{"formula": "Sr2Mg2PdPtSi4", "sg": "C222", "case": "+1.5% biaxial strain in the (100) plane", "xc": "r2SCAN", "longest distance from Mg to its first shell of neighbours [Å]": 2.638, "strain normal to the (100) plane [%]": -0.998}
{"formula": "MgLa2TiO6", "sg": "#148", "xc": "r2SCAN", "remark": "without LO-TO splitting", "highest zone-center phonon frequency [cm⁻¹]": 729, "experimental value": "MgLa2TiO6 (P21/c): highest zone-centre phonon = 722.2 cm⁻¹ (powder, Raman)"}
{"formula": "BaCa2O3", "sg": "Immm", "xc": "PBEsol", "formation energy [eV per atom]": -2.79}
{"formula": "Ti3TeO5", "sg": "#157", "xc": "rVV10", "lowest optical phonon at the zone centre (negative if imaginary) [cm⁻¹]": 75.26}
{"formula": "alpha-Ta", "case": "-1.2% strain applied along the [111] axis", "xc": "r2SCAN", "volume [Å³ per atom]": 18.0, "experimental value": "unstrained Ta (Im-3m): volume = 18.06 Å³/atom (diffraction)"}
{"formula": "Cu2O", "sg": "#63", "xc": "r2SCAN+rVV10", "volume [Å³ per atom]": 12.8, "experimental value": "Cu2O (Pn-3m): volume = 12.96 Å³/atom (diffraction)"}
{"formula": "ZrTiNbAu", "sg": "#99", "xc": "rSCAN", "density of states within about 0.2 eV of the Fermi level [states/eV per atom]": 1.005}
{"formula": "SrZnCdF6", "sg": "P312", "xc": "r2SCAN", "formation energy [eV per atom]": -3.06}
{"formula": "α-Si3N4", "sg": "#159", "case": "(11-20) plane strained biaxially by +4.5%", "xc": "GFN1-xTB (tight binding)", "volume [Å³ per atom]": 12.1, "experimental value": "unstrained Si3N4 (P31c): volume = 10.49 Å³/atom (diffraction)"}
{"formula": "RuNiGaSi", "sg": "#47", "case": "fixed RuNiGaAl cell", "xc": "r2SCAN+rVV10", "density of states within about 0.2 eV of the Fermi level [states/eV per atom]": 0.593, "mean Fermi velocity [10⁵ m/s]": 3.724, "largest spin moment on one atom [μB]": 0.000}
{"formula": "chalcopyrite ZnSnP2", "case": "(100) plane strained biaxially by +0.8%", "xc": "r2SCAN", "lattice constant c [Å]": 11.42, "density [g/cm³]": 4.482, "mean distance to the nearest neighbour [Å]": 2.422, "shortest distance from Sn to its first shell of neighbours [Å]": 2.527, "longest distance from Sn to its first shell of neighbours [Å]": 2.528, "strain normal to the (100) plane [%]": -0.778, "experimental value": "unstrained ZnSnP2 (chalcopyrite, I-42d): a = 5.65, c = 11.3 Å (298 K), density = 4.53 g/cm³ (from lattice constants)"}
{"formula": "CaTi2Au3", "sg": "#123", "xc": "LDA", "remark": "doubtful: it includes the strain energy of another functional's geometry", "formation energy [eV per atom]": -0.49}